Computed values

When Al2NP (space group No. 160) is calculated with PET-OMat-S (machine-learned potential), the atomic volume is 15 A^3/atom. We ran rev-vdW-DF2 on ordered Hf0.5Zr0.5S2 (space group No. 12) and found that its atomic volume is 22 A^3/atom. Experimentally, LiNbO3 (R3c) has a volume of 10.61 Å³/atom (293 K, diffraction). When lithium niobate (LiNbO3) (space group No. 15) is calculated with r²SCAN, the atomic volume is 12 A^3/atom. We ran r²SCAN on ordered InAs0.5Sb0.5 (space group No. 156) and found that its atomic volume is 32 A^3/atom. We ran GFN1-xTB (tight binding) on Hf2TaSi9C12 (space group P31m) and found that its atomic volume is 12 A^3/atom. When GeSi2C2Sn (space group No. 156) is calculated with PBEsol, the atomic volume is 15 A^3/atom. In the lab, KNaSe (Pnma) shows a volume of 28.00 Å³/atom (diffraction). When KNaSe (space group No. 216) is calculated with PET-OMAD-S (machine-learned potential), the atomic volume is 32 A^3/atom. When BiSb3Se2Te4 (space group No. 8) is calculated with PET-OMat-S (machine-learned potential), the atomic volume is 34 A^3/atom.